Computed values

r²SCANh gives B2 YMg [Pm-3m] a lattice constant a of 3.820 Å. When it is measured, a = 3.789 Å (diffraction).

rVV10 predicts that scheelite-type ZrGeO4 has a lattice constant a of 4.940 Å and a lattice constant c of 10.735 Å. In experiments on it, a = 4.871, c = 10.57 Å (scheelite).

revPBE+D3 gives klockmannite CuSe [P63/mmc] a lattice constant a of 3.951 Å and a lattice constant c of 17.045 Å. Experiment gives it a = 3.94, c = 17.25 Å (covellite type (B18)).

rVV10 predicts that zircon-type VHoO4 has a lattice constant a of 7.161 Å and a lattice constant c of 6.335 Å. In the lab, VHoO4 (I41/amd) shows a = 7.06, c = 6.25 Å (diffraction).

vdW-DF3-opt2 predicts that VLaO4 [#14] has a lattice constant a of 6.708 Å, a lattice constant b of 7.274 Å, a lattice constant c of 8.374 Å and a cell angle β of 125.78 degrees. Experimentally, it has b = 7.276, c = 6.717 Å (monoclinic monazite, 300 K, P21/n setting, powder XRD, on the paper's own axes).

AM05 gives TaFe2 [P63/mmc] a lattice constant a of 4.694 Å and a lattice constant c of 7.713 Å. In the lab, TaFe2 (P63/mmc) shows a = 4.825, c = 7.875 Å (polycrystal, Guinier powder XRD).

r²SCAN+D3 gives cubic Mo4GaS8 a lattice constant a of 9.731 Å. In experiments on it, a = 9.74 Å (diffraction).

DFT-LDA gives ZnLa2BaO5 [#140] a lattice constant a of 6.774 Å and a lattice constant c of 11.383 Å. In the lab, it shows a = 6.91, c = 11.598 Å (diffraction).

vdW-DF-cx predicts that carlinite (Tl2S) has a lattice constant a of 12.199 Å and a lattice constant c of 17.907 Å. Measurements on it find a = 12.12, c = 18.175 Å (X-ray diffraction).

LAK predicts that Tl3CuNb2Se12 [P21/c] has a lattice constant a of 9.820 Å, a lattice constant b of 13.925 Å, a lattice constant c of 17.626 Å and a cell angle β of 117.70 degrees.

BLYP predicts that inverse spinel TiFe2O4 [#74] has a lattice constant a of 5.955 Å, a lattice constant b of 6.076 Å and a lattice constant c of 8.663 Å.

MS2 predicts that V4KO10 [#63] has a lattice constant a of 3.648 Å, a lattice constant b of 11.493 Å and a lattice constant c of 18.994 Å. When V4KO10 (Cmcm) is measured, a = 3.678, b = 11.612, c = 18.633 Å (diffraction, on the paper's own axes).

revPBE predicts that Sn3ZnCs2Se8 [#19] (remark: it relaxed far from the starting structure) has a lattice constant a of 8.073 Å, a lattice constant b of 14.984 Å and a lattice constant c of 19.299 Å. When Sn3ZnCs2Se8 (P212121) is measured, a = 7.815, b = 12.653, c = 18.375 Å (293 K, diffraction, on the paper's own axes).

PBE+D3 predicts that wolframite WNiO4 has a lattice constant a of 4.568 Å, a lattice constant b of 5.674 Å, a lattice constant c of 4.922 Å and a cell angle β of 89.86 degrees. When WNiO4 (P2/c) is measured, a = 4.599, c = 4.907 Å (monoclinic wolframite, diffraction, on the paper's own axes).

RPBE gives Ni3B2O6 [#58] a lattice constant a of 4.517 Å, a lattice constant b of 5.554 Å and a lattice constant c of 8.459 Å. Experiment gives it a = 4.459, b = 5.396, c = 8.297 Å (diffraction, on the paper's own axes).

BEEF-vdW gives Ni2SiO4 [#227] a lattice constant a of 8.161 Å. Measurements on it find a = 8.044 Å (spinel, single crystal, single-crystal X-ray diffraction).